HSE06 gives Mo2WNbSi8 [P4/mmm] an atomic volume of 14 Å^3/atom.
r2SCAN+rVV10 gives SnGeS2 [Pm] an atomic volume of 23 Å^3/atom.
r2SCAN gives AuAgCu2 [I4/mmm] an atomic volume of 14 Å^3/atom.
MACE-MPA-0 (machine-learned potential) gives Ga5Zn3 [R-3m] an atomic volume of 18 Å^3/atom.
r2SCAN predicts that BaNaSeF [P4/nmm] has an atomic volume of 24 Å^3/atom.
PBEsol gives MgSbSe2Br [C2/m] an atomic volume of 25 Å^3/atom.
PET-OMat-S (machine-learned potential) gives Pt3BiIn6 [Cm] an atomic volume of 25 Å^3/atom.
HSE06 gives Gd2AsO2 [I4/mmm] an atomic volume of 19 Å^3/atom.
LDA predicts that GaZnZrHf [I-4m2] has an atomic volume of 17 Å^3/atom.
vdW-DF-cx predicts that IrAlLi2O4 [P2/m] has an atomic volume of 9 Å^3/atom.
rMS-RPBEl gives Al4Ir6VTa [I4/mmm] an atomic volume of 14 Å^3/atom.
HSE06 predicts that WZr4 [I4/m] has an atomic volume of 22 Å^3/atom.
HSE06+D3(BJ) gives Ga2In2Se3Te [R3m] an atomic volume of 27 Å^3/atom.
HSE06 gives SnCdLi2Te4 [I-4] an atomic volume of 33 Å^3/atom.
r2SCAN gives Ta4Cu3 [P6/mmm] an atomic volume of 15 Å^3/atom.
Experiment gives unstrained CoSi2 (Fm-3m) a volume of 12.87 Å³/atom (diffraction). rVV10 predicts that fluorite-type CoSi2 [Fm-3m] (under uniaxial strain of -1% in the [111] direction) has an atomic volume of 13 Å^3/atom.
r2SCAN+D3(BJ)-ATM gives Ca8N4Se [F-43m] an atomic volume of 23 Å^3/atom.
rev-vdW-DF2 predicts that SnCdLi2Br6 [R3] has an atomic volume of 28 Å^3/atom.
r2SCAN predicts that TlMgNaF4 [I4mm] has an atomic volume of 15 Å^3/atom.
HSE06 predicts that Mn2Hg2S3Te [Pm] has an atomic volume of 26 Å^3/atom.
PBEsol predicts that BiGa2Sr [P4/mmm] has an atomic volume of 25 Å^3/atom.
r2SCAN predicts that PdNb6Mo [I4/mmm] has an atomic volume of 17 Å^3/atom.
PBEsol predicts that AgTi2ZrN [P4/mmm] (under uniaxial strain of +2% in the [110] direction) has an atomic volume of 15 Å^3/atom.
When Ni4W (I4/m) is measured, the volume is 11.67 Å³/atom (diffraction). r2SCAN+rVV10 gives Ni4W [I4/m] an atomic volume of 11 Å^3/atom.